According to r2SCAN, Au3Li [P4/mmm, no. 123] has an electron-phonon resistivity at 300 K of 4.7 micro-ohm cm.

According to r2SCAN+D3(BJ)-ATM, In3GaSe2S2 [R3m, no. 160] ((0001) in-plane biaxial strain of +1%) has a volume per atom of 27.2 Å^3/atom.

Measurements on Ba3In2O6 (I4/mmm) find a volume of 17.33 Å³/atom (diffraction). According to r2SCAN, Ba3In2O6 [I4/mmm, no. 139] has a volume per atom of 17.4 Å^3/atom.

At the HSE06 level, Ag8CuNi [Cmmm, no. 65] ((001) in-plane biaxial strain of +3%) shows a volume per atom of 16.7 Å^3/atom.

According to r2SCAN, LiIrTe2 [P-3m1, no. 164] (+2.25% [11-20]/[1-100] shear strain) has a lowest ω_opt(Γ) (< 0 if imaginary) of 144.8 cm⁻¹.

According to HSE06, Al2SeSTe [Cc] has a calculated band gap of 3.44 eV.

Experiment gives PbO (P4/nmm) a smallest direct gap of 2.84 eV (300 K, optical absorption). According to r2SCANh, PbO [Pnma] has a calculated lowest direct bandgap of 2.893 eV.

At the MS-PBEl level, SrPdAg4 [P-6m2] (on the lattice of SrPdCu4) shows a DOS within ~0.2 eV of EF of 0.227 states/eV per atom.

According to PBEsol, Zr2VSi2 [P4/mbm] has a lowest ω_opt(Γ) (< 0 if imaginary) of 112.2 cm⁻¹, a 300 K lattice-scattering resistivity in the basal plane of 17.69 micro-ohm cm, an e-ph resistivity at 300 K (I ∥ c) of 27.41 micro-ohm cm, a λ of 0.174 and an electron mean free path at 300 K of 9.405 nm.

At the r2SCAN level, ScZrPd4Ga2 [P-6m2, no. 187] shows a volume per atom of 17.0 Å^3/atom.

According to mBEEF, TaZrMoS6 [P3m1, no. 156] (remark: doubtful: it includes the strain energy of another functional's geometry) has a formation enthalpy of -1.04 eV per atom.

According to r2SCAN+D3(BJ), LaZr3 [Pmm2, no. 25] has a volume per atom of 25.5 Å^3/atom.